Compound, Symmetry, Case, Functional, Remark, Result, lab value
Mg3NF3, "Pm-3m, cubic", -, HSE06, -, computed band gap 5.41 eV, -
"BN: monolayer hexagonal BN with 1 C, 1 N and 1 H added, structure 6bc74e", -, -, our DFT code (PBEsol), -, energy from the start -0.65 eV, -
RhSbO4, "I41md, tetragonal", (211) slab, r2SCAN+rVV10, may be polar, surface energy 2.05 J/m2, -
CsAcTe2, Fm-3m, -, r2SCAN+rVV10, -, volume 36.9 Å³/atom, -
r-boron monosulfide, "R-3m, rhombohedral", -, r2SCAN, -, shear modulus 38 GPa; Young's modulus 88 GPa, -
K3AlH6, P21/c, -, r2SCAN, -, density 1.65 g/cm³; cohesive energy 2.32 eV/atom, -
Ag2TeS3, "Cc, monoclinic", -, r2SCAN, -, volume 23.6 Å³/atom, volume = 22.90 Å³/atom (diffraction)
matlockite (lead chlorofluoride), -, -, r2SCAN, -, computed least direct gap 3.91 eV, "band gap = 5.2 eV (single crystal, reflection spectroscopy)"
barium neodymium cobalt sulfide (BaNd2CoS5), "I4/mcm, tetragonal", -, r2SCAN, -, formation energy -2.00 eV/atom, -
Zn2ThGe4O12, C2/m, -, r2SCAN, -, density 6.64 g/cm³; energy above competing phases 16 meV/atom; cohesive energy 5.23 eV/atom, -
GdScPd, P-62m, -, PBE, -, volume 23.6 Å³/atom, -
chalcopyrite zinc germanium arsenide, -, -, r2SCAN+D4, -, volume 22.3 Å³/atom, volume = 22.40 Å³/atom (diffraction)
cobalt(II) telluride, "P63/mmc, hexagonal", -, r2SCAN, -, volume 18.7 Å³/atom, -
Y-Os-Hg compound Y2OsHg, "Fm-3m, cubic", (110) slab, r2SCAN+rVV10, -, surface energy 1.40 J/m2, -
baddeleyite-type niobium oxynitride, "P21/c, monoclinic", -, r2SCAN+D4, -, volume 10.6 Å³/atom, volume = 10.65 Å³/atom (diffraction)
a hole in zircon HfSiO4 at strains of 0% and −3%, -, -, "VASP (tuned hybrid, single points)", -, self-trapping energy 0.417 eV; hopping barrier 0.286 eV; optical depth 1.98 eV, -